HISS run on CsLaTe2 (space group R3m) finished: mean electron mass = 0.55 m_e
mTASK run on Mo2S2SeTe, isolated sheet (remark: doubtful) finished: ionization energy = 5.0 eV
PBEsol run on Al5Ni4Ta (space group No. 123), (110) surface, film 4.0 angstroms in thickness finished: surface energy = 1.9 J/m2
LDA run on Al3P2As (space group P-4m2), neutral Al-on-As antisite, 48-atom cell, from the pure elements (remark: doubtful: it includes the strain energy of another functional's geometry) finished: defect formation energy = 3.4 eV
r2SCAN run on Cu2NiSr (space group No. 160) finished: volume = 19 Å³/atom
MEAM (force field) run on TiNi2 (space group P63/mmc) finished: shear modulus (Hill average) = 70.00 GPa, Young's modulus (Hill average) = 183.0 GPa, elastic constant C11 = 264.6 GPa, elastic constant C12 = 110.1 GPa, elastic constant C13 = 102.0 GPa, elastic constant C33 = 266.4 GPa
PET-OMat-S (machine-learned potential) run on Ni2ScP2 (space group No. 139) finished: elastic constant C44 = 72.78 GPa, Poisson's ratio (Hill average) = 0.315, longitudinal speed of sound in a polycrystal = 6.578 km/s, transverse speed of sound in a polycrystal = 3.421 km/s, elastic Debye temperature = 483.7 K
HSE06 run on Nb8AsP7 (space group P1), neutral O interstitial, 32-atom cell finished: computed gap between filled and empty levels = 0.000 eV
r2SCAN run on iron monoaluminide (FeAl) (space group No. 221) finished: density of states within about 0.4 eV of the Fermi level = 1.033 states/eV per atom, spin polarisation near the Fermi level = -79.24 %, largest spin moment on one atom = 0.875 μB; vs measured: ordered moment = 0 μB (for Fe)
HISS+SOC run on Zr2Se3Te (space group Cc), sheet, 1 layer finished: electron affinity = 4.9 eV
LDA run on alpha-lithium iridate, (010) surface, film 12.6 angstroms in thickness finished: electron affinity = 5.2 eV
LDA run on ZnCd3S3Te (space group No. 8), manganese substituting for zinc, 1 out of 4 finished: computed widest gap near the Fermi level = 0.251 eV, computed gap between filled and empty levels = 0.251 eV
r2SCAN run on Si5CGe4 (space group No. 1), antimony substituting for germanium (site 4 of 4), 1 out of 12 finished: density of states within about 0.4 eV of the Fermi level = 0.092 states/eV per atom
GAM run on FeSi2, (110) film, about 8 Å thick finished: density of states within about 0.2 eV of the Fermi level = 0.762 states/eV per atom
r2SCAN+rVV10 run on BaNiO2 (space group Cmcm), (100) surface, 5.6 Å film finished: surface energy = 1.3 J/m2
PBEsol run on IrLi4O4 (space group No. 87) (remark: not the ground state) finished: bulk modulus = 57 GPa
r2SCAN+rVV10 run on Al3NiCa3Si2 (space group No. 189), (10-10) surface, film 17.7 angstroms in thickness finished: work function = 3.1 eV
PBEsol run on NiAs-type MgTe (space group P63/mmc), (11-20) surface, 10.5 Å film finished: ionization energy = 5.3 eV
PBEsol run on PbF3 (space group No. 225), (001) surface, film 18.0 angstroms in thickness finished: ionization energy = 8.3 eV
r2SCAN run on ZnRh3 (space group No. 139), neutral missing zinc atom, periodic cell with 32 atoms finished: mean outward shift of the defect site's first shell of neighbours = -0.038 Å, largest shift of a host atom = 0.049 Å
r2SCAN+SOC run on Sn4Cu (space group No. 125), (101) surface, film 6.4 angstroms in thickness finished: surface energy = 0.4 J/m2
r2SCAN run on SnPd2 (space group No. 62), aluminum substituting for tin, 1 out of 8 finished: substitution energy = -0.9 eV
HSE06 run on AlCu2Ba, thin (11-20)-oriented layer, thickness t ≈ 13 Å (ordered-cell indices) finished: computed band gap = 0.0 eV
vdW-DF-cx run on bismuth cobaltite (BiCoO3) (space group No. 62), neutral bismuth-on-cobalt antisite, periodic cell with 40 atoms finished: density of states within about 0.4 eV of the Fermi level = 0.416 states/eV per atom, spin polarisation near the Fermi level = 1.42 %, net spin moment of the cell = 0.409 μB, largest spin moment on one atom = 0.081 μB
LDA run on Sn6S2SeTe3 (space group No. 12), (010) surface, film 19.3 angstroms in thickness (remark: doubtful: it includes the strain energy of another functional's geometry) finished: surface energy = 0.5 J/m2
N12 run on Bi3NaO4Br2 (space group No. 38), (110) surface, film 3.9 angstroms in thickness finished: ionization energy = 5.5 eV
PBEsol run on Cd4HgSSe4 (space group Imm2), neutral Cd vacancy (site 2 of 4), 30-atom cell, from the pure elements finished: defect formation energy = 3.5 eV
HSE12s run on Zn4ScCa (space group No. 216) finished: density of states within about 0.4 eV of the Fermi level = 0.436 states/eV per atom
PET-MAD-S 1.6 (machine-learned potential) run on WCaF6 (space group No. 225) finished: volume = 19 Å³/atom
PBEsol run on NiSi2 (space group Fm-3m), W substituting for Ni, 1 in 16 (remark: doubtful) finished: density of states within about 0.4 eV of the Fermi level = 0.315 states/eV per atom
PBEsol run on LaPt3Au (space group Imm2) finished: density = 15.93 g/cm³, mean distance to the nearest neighbour = 2.654 Å, lattice constant a = 4.630 Å, lattice constant b = 6.317 Å, lattice constant c = 6.566 Å, mean distance from Au to its 9 nearest neighbours = 2.892 Å
PBEsol run on double perovskite strontium aluminum tantalate, ruthenium substituting for tantalum, 1 out of 4 (remark: doubtful) finished: largest spin moment on one atom = 1.584 μB